DFT results

Compound	Space group	System	experimental value	Theory	Result
Cu3I2Cl	Imm2	-	-	r²SCAN+D4	holes' least distance to the next band, among the states near their edge 0.01 eV; hole mass in the lightest direction 0.54 mₑ; hole mass in the heaviest direction 2.93 mₑ; holes' distance to the next band at their edge 0.07 eV; greatest mass of either carrier in any direction 2.93 mₑ; greater of the two carriers' density-of-states masses 1.43 mₑ
AgBiP2S6	C2	-	AgBiP2S6 (P-1): band gap 1.7 eV (powder, 295 K, diffuse reflectance)	HSE06 with spin-orbit coupling	spin splitting at the conduction edge in HSE06 545 meV; band gap with spin-orbit coupling in HSE06 2.06 eV; spin splitting at the valence edge in HSE06 14 meV; excess of the least direct gap over the band gap with spin-orbit coupling in HSE06 0.15 eV; valley splitting of the valence edge in HSE06 14 meV
Pd3PbH	Pm-3m	-	-	r2SCAN meta-GGA	volume 14 Å³/atom
La4Y2O6Te3	I4/mmm	temperature: 300	-	r2SCAN meta-GGA	lattice thermal conductivity in its best direction at 300 K by the Boltzmann equation in r2SCAN 5.87 W/(m K); lattice thermal conductivity in r2SCAN at 300 K in the worst direction 1.66 W/(m K); ratio of the lattice thermal conductivity in r2SCAN at 300 K in the best direction to that in the worst 3.5; mean lattice thermal conductivity with one isotope of each element at 300 K by the Boltzmann equation in r2SCAN 4.51 W/(m K); mean width of the phonons, as a share of their frequency, in r2SCAN at 300 K 2.1 %; share of the heat-carrying phonons' scattering that is by four-phonon collisions at 300 K by the Boltzmann equation in r2SCAN 11 %
Rb2Sn2O3	R-3m	-	-	DD-r²SCANH with spin-orbit coupling	calculated band gap 2.2 eV
Li3MgPd2Si2	R3m	-	-	DFT (PBEsol)	volume 13 Å³/atom
Na4Al3BS8	P-4	-	-	r²SCAN+rVV10	volume 21 Å³/atom
K3Cd2ZnSb3	P-62m	-	-	a learned potential, harmonic, on a structure that the potential relaxed and DFT didn't	lowest optical phonon at Γ (negative if imaginary) by a learned potential 32 cm⁻¹; highest phonon at Γ without the LO shift by a learned potential 202 cm⁻¹; lowest phonon among the waves that double the cell (negative if imaginary) by a learned potential 25 cm⁻¹; most imaginary phonon (negative, or 0 if there is none) by a learned potential 0 cm⁻¹; top of the phonon spectrum by a learned potential 207 cm⁻¹; mean phonon frequency by a learned potential 104 cm⁻¹